Computed values

compound & symmetry & case & theory & result & measured \\
\hline
NaPrRuH$_{6}$ & P4/nmm & - & DFT (PBEsol) & mass per unit volume 4.716 g cm⁻³; avg. NN distance r$_{NN}$ 1.890 Å; length of lattice vector a 5.143 Å; c-axis length 7.215 Å & - \\
CuAl2S3I & Cm & - & hybrid DFT (HSE06) & mass per unit volume 3.567 g cm⁻³; avg. NN distance r$_{NN}$ 2.306 Å; length of lattice vector a 12.74 Å; b 3.734 Å; c-axis length 6.766 Å; angle β between the conventional lattice vectors a and c 99.76 ° & - \\
anatase-type zirconia & - & - & DFT (PBEsol) & mass per unit volume 4.796 g cm⁻³; avg. NN distance r$_{NN}$ 2.067 Å; length of lattice vector a 4.001 Å; c-axis length 10.66 Å; shortest interatomic distance involving Zr 2.067 Å & ZrO2 (phase not stated): density 5.82 g/cm³ (300 K) \\
sodium chromite & C2/m & - & DFT (PBEsol) & mass per unit volume 4.444 g cm⁻³; avg. NN distance r$_{NN}$ 2.084 Å; length of lattice vector a 5.045 Å; b 2.981 Å; c-axis length 5.594 Å; angle β between the conventional lattice vectors a and c 108.1 ° & - \\
Zr3Pd3Al2Ga & Ama2 & - & DFT (r2SCAN) & mass per unit volume 7.508 g cm⁻³; avg. NN distance r$_{NN}$ 2.671 Å; length of lattice vector a 7.103 Å; b 12.46 Å; c-axis length 7.161 Å & - \\
In4NP2Sb & Pm & - & DFT (r2SCAN) & mass per unit volume 5.461 g cm⁻³; avg. NN distance r$_{NN}$ 2.408 Å; length of lattice vector a 7.170 Å; b 4.079 Å; c-axis length 7.258 Å; angle β between the conventional lattice vectors a and c 109.8 ° & - \\
ordered In$_{0.625}$Ga$_{0.125}$Al$_{0.25}$Sb & Cm & (001) plane strained biaxially by +2% & DFT (PBEsol) & mass per unit volume 6.732 g cm⁻³; avg. NN distance r$_{NN}$ 2.878 Å; distance from gallium to the closest atom in its first coordination shell 2.758 Å; maximum first-shell Ga–neighbour separation r$_{max}$ 3.842 Å; (001) out-of-plane strain -1.726 % & - \\
NaFeCr$_{2}$O$_{8}$ & C2/m & - & hybrid DFT (HSE06) & mass per unit volume 3.118 g cm⁻³; avg. NN distance r$_{NN}$ 1.722 Å; length of lattice vector a 8.659 Å; b 5.489 Å; c-axis length 6.965 Å; angle β between the conventional lattice vectors a and c 89.63 ° & - \\
double perovskite cesium sodium scandium chloride & Fm$\bar{3}$m & - & DFT (PBEsol) & mass per unit volume 3.209 g cm⁻³; avg. NN distance r$_{NN}$ 2.742 Å; length of lattice vector a 10.42 Å; ⟨d⟩ from the Sc site to its 6 NNs 2.473 Å & a = 10.488 Å (X-ray powder diffraction) \\
ordered Ta$_{0.5}$Nb$_{0.5}$S$_{2}$ & P$\bar{6}$m2 & - & r2SCAN+D3(BJ) & mass per unit volume 5.698 g cm⁻³; avg. NN distance r$_{NN}$ 2.469 Å; length of lattice vector a 3.326 Å; c-axis length 12.23 Å; ⟨d⟩ from the Nb site to its 6 NNs 2.469 Å & - \\
Pd6PbSb & P4/mmm & - & DFT (r2SCAN) & mass per unit volume 12.09 g cm⁻³; avg. NN distance r$_{NN}$ 2.841 Å; length of lattice vector a 5.743 Å; c-axis length 4.029 Å; ⟨d⟩ from the Pb site to its 12 NNs 2.880 Å & - \\
InGaAl5Sb7 & R3m & - & hybrid DFT (HSE06) & mass per unit volume 4.622 g cm⁻³; avg. NN distance r$_{NN}$ 2.677 Å; length of lattice vector a 4.396 Å; c-axis length 75.45 Å; ⟨d⟩ from the Sb site to its 4 NNs 2.694 Å & - \\
Li$_{2}$TlGaSe$_{2}$Te$_{2}$ & P1 & - & DFT (PBEsol) & mass per unit volume 5.216 g cm⁻³; avg. NN distance r$_{NN}$ 2.529 Å; length of lattice vector a 7.348 Å; b 7.404 Å; c-axis length 8.723 Å; ⟨d⟩ from the Tl site to its 4 NNs 2.786 Å & - \\
Hf5TaNbC3 & P3m1 & - & DFT (r2SCAN) & mass per unit volume 12.24 g cm⁻³; avg. NN distance r$_{NN}$ 2.352 Å; length of lattice vector a 3.211 Å; c-axis length 18.26 Å; ⟨d⟩ from the Nb site to its 6 NNs 3.004 Å & - \\
MgHg3Se3Te & Pmm2 & - & DFT (r2SCAN) & mass per unit volume 8.408 g cm⁻³; avg. NN distance r$_{NN}$ 2.809 Å; length of lattice vector a 4.121 Å; b 5.688 Å; c-axis length 8.345 Å; ⟨d⟩ from the Hg site to its 6 NNs 2.923 Å & - \\
AgZn$_{2}$InSe$_{4}$ & Pm & - & DFT (PBEsol) & mass per unit volume 5.596 g cm⁻³; avg. NN distance r$_{NN}$ 2.465 Å; length of lattice vector a 6.749 Å; b 4.085 Å; c-axis length 7.204 Å; angle β between the conventional lattice vectors a and c 90.01 ° & - \\
Lu3Zn4Si2 & P-62m & - & DFT (r2SCAN) & mass per unit volume 8.811 g cm⁻³; avg. NN distance r$_{NN}$ 2.662 Å; length of lattice vector a 6.613 Å; c-axis length 4.193 Å; ⟨d⟩ from the Lu site to its 15 NNs 3.129 Å & - \\
Zr$_{3}$PtGa$_{5}$ & P$\bar{6}$2m & - & DFT (PBEsol) & mass per unit volume 8.804 g cm⁻³; avg. NN distance r$_{NN}$ 2.637 Å; length of lattice vector a 6.639 Å; c-axis length 4.039 Å; ⟨d⟩ from the Zr site to its 15 NNs 3.100 Å & - \\
Cs2PdO2 & Immm & - & DFT (PBEsol) & mass per unit volume 6.846 g cm⁻³; avg. NN distance r$_{NN}$ 2.456 Å; length of lattice vector a 3.296 Å; b 6.251 Å; c-axis length 9.518 Å; ⟨d⟩ from the Cs site to its 17 NNs 3.401 Å & - \\
BaCuSi2 & Cmcm & - & DFT (PBEsol) & mass per unit volume 5.212 g cm⁻³; avg. NN distance r$_{NN}$ 2.624 Å; length of lattice vector a 4.513 Å; b 17.54 Å; c-axis length 4.138 Å; average distance from the Si site to its first coordination shell 2.479 Å & - \\
C$_{7}$H$_{7}$FN$_{2}$S & P$\bar{1}$ & under 2 GPa & HSE06+D3 & mass per unit volume 1.705 g cm⁻³; avg. NN distance r$_{NN}$ 1.157 Å; average distance from the F site to its first coordination shell 1.355 Å & - \\
NbV$_{3}$O$_{8}$ & P2/m & - & DFT (PBEsol) & mass per unit volume 5.035 g cm⁻³; avg. NN distance r$_{NN}$ 1.910 Å; length of lattice vector a 4.604 Å; b 2.911 Å; c-axis length 9.197 Å; angle β between the conventional lattice vectors a and c 90.61 ° & - \\
RbMgNaTe$_{2}$ & I$\bar{4}$m2 & - & DFT (PBEsol) & mass per unit volume 3.792 g cm⁻³; avg. NN distance r$_{NN}$ 3.123 Å; length of lattice vector a 4.730 Å; c-axis length 15.19 Å; ⟨d⟩ from the Na site to its 8 NNs 3.131 Å & - \\
Ba$_{4}$SrMgN$_{2}$Bi$_{2}$ & Cmmm & - & DFT (r2SCAN) & mass per unit volume 5.987 g cm⁻³; avg. NN distance r$_{NN}$ 2.754 Å; length of lattice vector a 9.625 Å; b 11.38 Å; c-axis length 5.608 Å; ⟨d⟩ from the Mg site to its 2 NNs 2.035 Å & - \\